First-principles data

We ran DFT-PBEsol on the (10-10) surface of D019 Fe$_3$Ga (d$_{slab}$ = 8.8 Å) and found that its surface energy γ is 2.03 J/m².
We ran DFT (r2SCAN) on ZrSnSSe$_3$ (Pm) and found that its effective mass of electrons is 0.80 m0.
We ran rev-vdW-DF2 on barium hexafluorosilicate (BaSiF$_6$) (Fm-3m) and found that its effective mass of electrons is 0.61 m0.
When undoped Mg2SiO4 (forsterite, Pnma) is measured, the band gap is 8.4 eV (single crystal). We ran vdW-DF on copper incorporated on the silicon sublattice in magnesium orthosilicate (Mg$_2$SiO$_4$) (P-3m1) (1/6 substitution) and found that its theoretical maximum bandgap in the neighbourhood of the Fermi energy is 4.130 eV and its theoretical highest occupied to lowest unoccupied eigenvalue gap is 0.536 eV.
When ordered ZrNbFe$_2$As$_{0.5}$P$_{1.5}$ (Pm) is calculated with PET-OMat-S (machine-learned potential), the isotropic shear modulus μ (Hill approximation) is 107.3 GPa, the Young's modulus E in the Hill approximation is 274.9 GPa, the highest zone-center phonon frequency of the computed cell is 410.4 cm⁻¹, the mixing enthalpy with respect to Pmn21 ZrNbFe$_2$P$_2$ and Pmn21 ZrNbFe$_2$As$_2$ is 5.807 meV atom⁻¹, the ν (Hill average) is 0.280 and the polycrystalline P-wave velocity is 6.771 km s⁻¹.
Experiment gives Sb2Se3 (Pnma) a volume of 27.09 Å³/atom (diffraction). When Sb2Se3 (P21/m) is calculated with hybrid DFT (HSE06), the mean atomic volume is 30.0 Å3/atom.
When Hf$_3$Co (Cmcm) is calculated with DFT-PBEsol, the theoretical bandgap energy is 0.00 eV.
When LiAg$_3$Ru$_2$O$_6$ (C2/m) is calculated with hybrid DFT (HSE06), the maximum local spin moment is 1.370 μB.
When silver incorporated on the platinum sublattice in cooperite (platinum(II) sulfide) (1/16 substitution) is calculated with SCAN (remark: doubtful: the moment doesn't fit the electron count, so bands are partly filled on this k-mesh), the theoretical highest occupied to lowest unoccupied eigenvalue gap is 0.000 eV.
When neutral interstitial fluorine in NaCaYF$_6$ (P3) (27-atom supercell, referenced to the pure elements) is calculated with AM05 (remark: doubtful: it includes the strain energy of another functional's geometry), the ΔE$_f$ is 1.18 eV.
We ran hybrid DFT (HSE06) on NaAcTe$_2$ (R-3m) and found that its theoretical bandgap energy is 2.36 eV.
When Ca3Cu6As3SbP2 (P31m) is calculated with hybrid DFT (HSE06) (remark: doubtful: it includes the strain energy of another functional's geometry), the mixing enthalpy with respect to P3m1 CaCu$_2$AsSb and P3m1 CaCu$_2$AsP is 7.857 meV atom⁻¹.